DFT results

formula & space group & case & expt. & functional & remark & volume per atom [Å^3/atom] \\
\hline
C6H4ClNO2 & #2 & under 1.5 GPa pressure & C6H4ClNO2 (P-1) at ambient pressure: volume = 11.01 Å³/atom (90 K, diffraction) & HSE06+D3 & - & 10.2 \\
Tl2SnF6 & Fm-3m & - & - & PBEsol & - & 17.9 \\
Au3Cu7 & #12 & uniaxial strain ε = +1.2% along [100] & - & PBEsol & - & 13.2 \\
Ba3Pb2Nb4O15 & P3m1 & - & - & HSE06 & - & 14.0 \\
BiSF & P3m1 & - & - & SevenNet-l3i5+D3(BJ) (machine-learned potential) & - & 20.1 \\
AlPO4 & #181 & - & AlPO4 (P3121): volume = 12.86 Å³/atom (diffraction) & LDA & - & 14.0 \\
LaNiO4 & #2 & - & - & PET-OMat-S (machine-learned potential) & - & 13.2 \\
K3TaSeTe3 & #8 & Cm-type order, 50% pairs of dissimilar atoms & - & r2SCAN & - & 38.1 \\
BeMg2Te3 & #36 & - & - & LDA & - & 28.2 \\
CSe2 & #60 & - & - & rev-vdW-DF2 & - & 29.4 \\
LuNbN2 & #194 & - & - & SCAN+rVV10 & - & 11.5 \\
2H-BaNiO3 & #194 & (11-20) biaxial strain, ε = -1% & unstrained BaNiO3 (P63/mmc): volume = 13.20 Å³/atom (diffraction) & PBEsol & - & 12.7 \\
ZrSnTe4 & Cmc21 & +1.5% uniaxial strain along [010] & - & HSE06+D3 & - & 32.3 \\
LiNdSe2 & #166 & - & - & PBEsol & - & 23.4 \\
MgLa2CoO6 & R-3 & - & - & r2SCAN & - & 11.4 \\
SiSn & P3m1 & - & - & PET-MAD-S 1.6 (machine-learned potential) & - & 27.4 \\
Sn2GeSi & #122 & - & - & BEEF-vdW & - & 29.4 \\
GaBiTe2 & #166 & - & - & r2SCAN & - & 31.0 \\
Be2Zn3S5 & #160 & under 2.5 GPa pressure & - & PBEsol & - & 16.7 \\
Ni2Se & #63 & uniaxial strain ε = +1% along [001] & - & r2SCAN+rVV10 & - & 15.3 \\
Na2InH5 & #123 & - & - & PBEsol & - & 14.5 \\
Cs2LiFeCl6 & #225 & - & - & SevenNet-l3i5 (machine-learned potential) & not the ground state & 27.2 \\
1T-NbS2 & #164 & uniaxial strain ε = -0.5% along [0001] & - & r2SCAN+D3(BJ) & - & 19.1 \\
Sr10N4SeS3 & #1 & (010) biaxial strain, ε = -1% & - & r2SCAN+D3(BJ) & - & 24.7 \\